First-principles data

When Pd5VTe (P4/mmm) (+1.5% uniaxial strain along [001]) is calculated with r2SCAN, the DOS within ~0.4 eV of EF is 0.724 states/eV per atom and the maximum spin magnetic moment on a single atom is 1.887 μ_B. When BiTl2O5 (C2/c) is calculated with TM, the DOS within ~0.4 eV of EF is 0.197 states/eV per atom. We ran LDA on L10 PtMn and found that its DOS within ~0.4 eV of EF is 0.653 states/eV per atom and its maximum spin magnetic moment on a single atom is 3.429 μ_B. When PtMn (P4/mmm) is measured, the ordered moment is 4.3 μB (powder, for Mn, 295 K, neutron diffraction). When Ni3MgLi2H9 (P-3m1) (+1.5% biaxial strain in the (0001) plane) is calculated with PBEsol, the DOS within ~0.4 eV of EF is 0.137 states/eV per atom, the strain energy is 1.550 meV per atom and the average in-plane stress (σxx + σyy)/2 (tensile > 0) is 2.626 GPa.